Simulation summary

Q: What does DFT (PBE) give for Ti3HfCN3 [R3m] (+1% biaxial strain in the (0001) plane)?
A: The density of states within about 0.2 eV of the Fermi energy is 0.364 states/eV per atom, the E(ε) − E(0) is 3.265 meV atom⁻¹ and the mean in-plane stress σ∥ (positive = tensile) is 5.196 GPa.

Task: estimate the DFT (PBEsol) result for Cu3Co [Pmmm, no. 47] (+1% (001) biaxial strain).
Answer: density of states within about 0.2 eV of the Fermi energy 0.875 states/eV per atom, mean magnitude of the group velocity on the Fermi surface 2.988 10⁵ m/s, spin polarisation of the electronic states near the Fermi level -63.47 %, maximum local spin moment 1.470 Bohr magnetons, E(ε) − E(0) 2.168 meV atom⁻¹ and mean in-plane stress σ∥ (positive = tensile) 3.261 GPa

Q: What does DFT (PBEsol) give for Sn3CdS4 [P4mm, no. 99] (remark: doubtful)?
A: The density of states within about 0.2 eV of the Fermi energy is 0.116 states/eV per atom.

Q: What does DFT-LDA give for WVS3Se [P3m1, no. 156] (lattice fixed to that of TaWS3Se)?
A: The density of states within about 0.2 eV of the Fermi energy is 0.563 states/eV per atom, the maximum local spin moment is 0.000 Bohr magnetons and the spin polarisation of the electronic states near the Fermi level is -32.94 %.

Q: What does vdW-DF-C09 give for CuNi [Pm-3m, no. 221] (remark: doubtful)?
A: The density of states within about 0.2 eV of the Fermi energy is 1.233 states/eV per atom and the spin polarisation of the electronic states near the Fermi level is -44.28 %.

Q: What does TPSS give for NbTaSe5 [Pm, no. 6]?
A: The density of states within about 0.2 eV of the Fermi energy is 0.606 states/eV per atom.

Task: estimate the DFT (PBE) result for PtTi4Si3 [Pm, no. 6] (+1.5% [001] uniaxial strain).
Answer: density of states within about 0.2 eV of the Fermi energy 0.809 states/eV per atom, E(ε) − E(0) 1.121 meV atom⁻¹ and uniaxial stress (tension positive) 1.636 GPa

Q: What does revTPSS give for SrPd2As2 [I4/mmm] (+3% biaxial strain in the (001) plane, other dimensions held) (remark: doubtful: the k-mesh, or the interpolation on it, may be too coarse)?
A: The density of states within about 0.2 eV of the Fermi energy is 0.412 states/eV per atom.

Q: What does DFT-LDA give for Ni2PtRuGe4 [Pm, no. 6] (-0.75% (010) biaxial strain)?
A: The density of states within about 0.2 eV of the Fermi energy is 0.399 states/eV per atom and the mean in-plane stress σ∥ (positive = tensile) is -0.996 GPa.

Task: estimate the DFT (r2SCAN) result for rock-salt hafnium nitride [Fm-3m, no. 225].
Answer: density of states within about 0.2 eV of the Fermi energy 0.295 states/eV per atom, mean magnitude of the group velocity on the Fermi surface 11.21 10⁵ m/s, Hill-averaged shear modulus GH 168.8 GPa, E_VRH 424.7 GPa, elastic stiffness c11 630.5 GPa and elastic stiffness c12 123.5 GPa
Measurements on it find a shear modulus of 141 GPa (isotropic average), a Young's modulus of 420 GPa (ceramic, 298 K, stoichiometric, porosity unknown), a C11 of 679 GPa (rock salt) and a C12 of 119 GPa (295 K, neutron scattering).

Q: What does DFT (PBEsol) give for Cu5Mg3 [C222, no. 21]?
A: The density of states within about 0.2 eV of the Fermi energy is 0.313 states/eV per atom.

Q: What does DFT (PBE) give for TiHfBa2Se6 [Pmm2, no. 25] (remark: doubtful)?
A: The density of states within about 0.2 eV of the Fermi energy is 0.106 states/eV per atom.